DFT results

compound & space group & case & theory & remark & result & lab value \\
\hline
rhombohedral Mg₂AlVO₆ & R3, #146 & - & DFT-PBEsol & - & formation energy per atom -2.76 eV/atom & - \\
CdZnGeO4 & P2/m & - & DFT-r2SCAN & - & formation energy per atom -1.61 eV/atom & - \\
rhombohedral NaLi₃Au₄Br₈ & R-3m, #166 & +1.2% biaxial strain parallel to (0001) & DFT-PBEsol & - & V/N 28.2 Å³/atom & - \\
tetragonal Fe₅BSi₂ & I4/mcm, #140 & - & DFT-r2SCAN & - & net spin moment 1.30 μB per atom & - \\
tetragonal ZrPd₈ & I4/mmm, #139 & under 2 GPa & DFT-PBEsol & - & N(E) within ~0.2 eV of EF 0.934 states/eV per atom & - \\
cubic NiRu₇ & Fm-3m, #225 & - & DFT-PBEsol & - & N(E) within ~0.2 eV of EF 0.894 states/eV per atom & - \\
ScCa2TaO6 & Fm-3m & on the lattice of ScPb2TaO6 & DFT-HSE06 & - & avg. NN distance rNN 2.170 Å; mean Ca-site bond distance (CN = 12) 2.875 Å & - \\
AuAg2Sn2 & Pmma & - & TM & - & calculated E_gap 0.00 eV & - \\
SrCaCu4O6 & P21/m & - & PBEsol+DMFT & - & highest long-lived on-site d-electron moment in the paramagnetic (PM) phase 0.036 μ_B; maximum instantaneous local moment of a d shell 0.865 μ_B & - \\
Y3Au2Cu3 & P-62m & - & SG4 & - & N(E) within ~0.2 eV of EF 0.799 states/eV per atom & - \\
SrLiP & P63/mmc & - & DFT-HSE06 & - & calculated direct gap Eg,dir 2.181 eV & - \\
rhombohedral NiZrO₃ & R-3, #148 & - & PBEsol0 & - & calculated E_gap 5.28 eV & - \\
cubic MgTiIrAl & F-43m, #216 & - & DFT-r2SCAN & - & mh* (harmonic average over directions) 0.791 mₑ; Voigt–Reuss–Hill shear modulus 80.68 GPa; E_Hill 207.6 GPa; elastic constant C11 217.3 GPa; elastic constant C12 134.2 GPa & - \\
tetragonal NbPt₃ & I4/mmm, #139 & - & DFT-PBEsol & - & V/N 15.4 Å³/atom & NbPt3 (P21/m): volume = 15.35 Å³/atom (diffraction) \\
cubic Zn₂Sr & Fd-3m, #227 & - & SCAN & doubtful: it includes the strain energy of another functional's geometry & formation energy per atom -0.18 eV/atom & - \\
hexagonal La₃CuSiS₇ & P6₃, #173 & - & DFT-r2SCAN & - & electron effective mass m* 0.88 mₑ & - \\